Crystal, Symmetry, Case, Functional, Remark, Result, measured
vanadium molybdenum chromium nitride V2MoCrN4, "P-6m2, hexagonal", using the Ta2MoCrN4 cell parameters, PBEsol, -, DOS within ~0.2 eV of E_F 0.571 states/eV per atom, -
P, P42/mnm, -, PBEsol+D3(BJ), -, calculated band-gap energy 0.0 eV, P (black phosphorus): band gap = 0.3 eV (layered)
lithium sulfide LiS, "P6_3/mmc, hexagonal", ε_biax = +3% in the (0001) plane, MS-PBEl, -, V/N 18 Å³/atom, -
Pb2MnZnO2SeS, "P3m1, trigonal", -, MACE-MPA-0 (machine-learned potential), -, V/N 22 Å³/atom, -
Sb2SSe2, "R3m, rhombohedral", -, GW (G0W0@r2SCAN), -, calculated lowest direct band-gap energy E_dir 0.674 eV, "Sb2SSe2 (alloy, Pnma): band gap = 1.25 eV (nanostructure, optical absorption)"
Fr3HF2, "P-3m1, trigonal", -, HLE17, -, calculated band-gap energy 4.1 eV, -
LuSiO, "R-3m, rhombohedral", -, PBEsol, without LO-TO splitting, highest-frequency Γ mode without LO–TO splitting 463 cm^-1, -
Cu2GeS2Te, "Imm2, orthorhombic", -, SG4, -, V/N 20 Å³/atom, -
intermetallic VCo3, "Pm-3m, cubic", ε_biax = +1% in the (111) plane, LDA, -, V/N 10 Å³/atom, unstrained VCo3 (P6/mmm): volume = 11.21 Å³/atom (diffraction)
BaIr2BAs, "I4mm, tetragonal", sheared by +5.4% between the [110] and [001] axes, r2SCAN, -, DOS within ~0.2 eV of E_F 0.274 states/eV per atom; E_strain 7.039 meV per atom; shear stress σ_s 2.136 GPa, -
CdMg7S6Se2, P3m1, +3% biaxial strain in the (0001) plane, HSE06, -, lattice constant a 4.195 angstrom; cell length c 25.98 angstrom; crystal density 2.655 g/cc; average nearest-neighbor distance ⟨d_NN⟩ 2.486 angstrom; smallest first-neighbour distance of cadmium 2.558 angstrom; longest Cd–X distance (X = first-shell neighbor) 2.565 angstrom, -
MoSeTe, "P-3m1, trigonal", -, LDA, doubtful: it includes the strain energy of another functional's geometry, formation energy from the elements -0.4 eV per atom, -
Hf2SnSSe5, "P3m1, trigonal", ε_biax = -1% in the (0001) plane, r2SCAN+rVV10, -, calculated lowest direct band-gap energy E_dir 1.353 eV, -
BaPdF5, Immm, +0.5% biaxial strain in the (001) plane, MACE-MPA-0 (machine-learned potential), -, V/N 20 Å³/atom, -
tantalum oxide Ta2O5, "Pnma, orthorhombic", using the V2O5 cell parameters, PBEsol, -, optical transition energy (median) 7.906 eV, -
intermetallic PdNi2In, "I-4m2, tetragonal", -, PBEsol, -, formation energy from the elements -0.2 eV per atom, -
Ga2Al3As4Sb, Imm2, -, PBEsol, -, hole eff. mass (directional harmonic avg.) 0.159 m0; G_H 37.73 GPa; E_Hill 95.21 GPa; ν (Hill average) 0.262; empirically estimated Vickers hardness 5.697 GPa, -
V4PbSiN2, "P2/m, monoclinic", -, PET-OMAD-S (machine-learned potential), -, V/N 12 Å³/atom, -
Sn2FeTe2F2, "P-4m2, tetragonal", -, HSE06, doubtful: the cell isn't fully relaxed, V/N 23 Å³/atom, -
In3AlP2As2, "Cmm2, orthorhombic", -, PBEsol, -, V/N 25 Å³/atom, -
MgCdSe2, Amm2, -, DSH, -, calculated band-gap energy 2.9 eV, -
C5H3I2N, Fmm2, -0.75% uniaxial strain along [100], PET-OMat-S+D3(BJ) (machine-learned potential), -, V/N 16 Å³/atom, "unstrained C5H3I2N (Fmm2): volume = 16.30 Å³/atom (148 K, diffraction)"
calcium rhodium chloride CaRhCl6, "R-3, rhombohedral", -, PBEsol+DMFT, -, largest persistent d-electron local moment in the paramagnet 0.521 μB; largest instantaneous d-electron local moment 1.365 μB; quasiparticle mass enhancement 1/Z 1.515, -
Pd5Au, C2/m, -, PBEsol, -, V/N 15 Å³/atom, -